Calculated properties

* trigonal Mg2HgO3 [P-3m1, no. 164]: r2SCAN+rVV10 V/N 11.8 A^3/atom
* triclinic BiMoSbSe5 [P-1, no. 2]: r2SCAN+rVV10 V/N 25.7 A^3/atom
* orthorhombic Sn2Se3 [Pnma, no. 62]: r2SCAN+rVV10 V/N 27.0 A^3/atom
* double perovskite Ba2MgMoO6: r2SCAN V/N 13.3 A^3/atom
* rhombohedral Ge2Se3 [R-3m, no. 166]: rev-vdW-DF2 V/N 22.3 A^3/atom
* BaMo2O7 [P-1]: r2SCAN V/N 15.4 A^3/atom
* orthorhombic HfMnSn2 [Pnnm, no. 58]: r2SCAN V/N 20.4 A^3/atom
* hexagonal FeIn2AlO6 [P-6m2, no. 187]: r2SCAN+U V/N 11.3 A^3/atom
* tetragonal Sr3TaO5 [P4/mbm, no. 127]: r2SCAN V/N 15.4 A^3/atom
* monoclinic BeCN2 [Pc, no. 7]: r2SCAN V/N 9.3 A^3/atom
* orthorhombic Fe2SBr2 [Cmc21, no. 36]: r2SCAN+rVV10 V/N 24.1 A^3/atom
* orthorhombic BaS2 [Pna21, no. 33]: HSEsol V/N 29.0 A^3/atom [experiment: BaS2 (C2/c): volume 29.04 Å³/atom (diffraction)]
* monoclinic GaTi2SiN5 [C2/m, no. 12]: r2SCAN V/N 10.7 A^3/atom
* triclinic CuMn2O4 [P-1, no. 2]: r2SCAN+U V/N 10.9 A^3/atom [experiment: CuMn2O4 (Fd-3m): volume 10.25 Å³/atom (diffraction)]
* rhombohedral CaNi5N4 [R-3m, no. 166]: r2SCAN V/N 10.7 A^3/atom
* RuB [P-6m2]: r2SCAN V/N 10.1 A^3/atom
* AlCrGeSe5 [Cm]: r2SCAN+rVV10 V/N 24.2 A^3/atom
* tetragonal SrGaO [P4/nmm, no. 129]: r2SCAN V/N 20.4 A^3/atom
* tetragonal FeCo5Pd2N2 [I4/mmm, no. 139]: r2SCAN V/N 11.0 A^3/atom
* MgSi2Se5 [I-4m2]: r2SCAN+rVV10 V/N 24.2 A^3/atom
* tetragonal Mn2NiGe [I4/mmm, no. 139]: r2SCAN V/N 13.2 A^3/atom
* orthorhombic CoGeNS2 [Pca21, no. 29]: r2SCAN+rVV10 V/N 16.8 A^3/atom
* hexagonal Re4OsC [P-6m2, no. 187]: r2SCAN V/N 13.0 A^3/atom
* tetragonal Cs2ZnSn [I41/amd, no. 141]: r2SCAN V/N 44.6 A^3/atom
* triclinic GeSeS2 [P-1, no. 2]: r2SCAN V/N 28.6 A^3/atom
* monoclinic Ti5Mn4 [C2/m, no. 12]: r2SCAN V/N 14.4 A^3/atom
* monoclinic BaHf2O5 [C2/m, no. 12]: r2SCAN V/N 14.3 A^3/atom
* monoclinic LiCaFeN2 [P21/c, no. 14]: r2SCAN V/N 11.5 A^3/atom
* HgBe3O4 [Cm]: r2SCAN+rVV10 V/N 9.5 A^3/atom
* monoclinic GeSbSe4 [C2/m, no. 12]: r2SCAN+rVV10 V/N 28.3 A^3/atom
* InTiF4 [Pna21]: r2SCAN+U V/N 15.5 A^3/atom
* orthorhombic TiW3Si2 [Fdd2, no. 43]: r2SCAN V/N 14.6 A^3/atom